Compound & Symmetry & Method & Atomic volume [Å³/atom] & measured \\
\hline
α-quartz silicon(IV) oxide & #152 & PBE & 13.4 & volume 12.58 Å³/atom (298 K, diffraction) \\
Sr$_{4}$Hf$_{2}$ZrSnO$_{12}$ & #10 & PBEsol & 13.5 & - \\
In5GaAl2P8 & Fmm2 & PBE & 24.6 & - \\
Pt2SSe2Te & Cm & PBE & 22.2 & - \\
Hg$_{2}$SiO$_{4}$ & #70 & PBE+D3(BJ) & 14.6 & - \\
α-quartz-type gallium(III) arsenate & #152 & SevenNet-0+D3(BJ) (machine-learned potential) & 13.8 & volume 13.61 Å³/atom (173 K, diffraction) \\
rock-salt hafnium(III) nitride & - & LDA & 11.2 & volume 11.53 Å³/atom (diffraction) \\
AlIn$_{3}$P$_{4}$ & #215 & PET-OMat-S (machine-learned potential) & 24.9 & - \\
aurous sulfate & #70 & PBE+D3(BJ) & 16.7 & - \\
YHfNi$_{4}$ & #216 & PBEsol & 14.0 & - \\
Al$_{3}$PN$_{2}$ & #36 & MACE-MPA-0 (machine-learned potential) & 13.3 & - \\
Al6AsP5 & P31m & PBE & 21.3 & - \\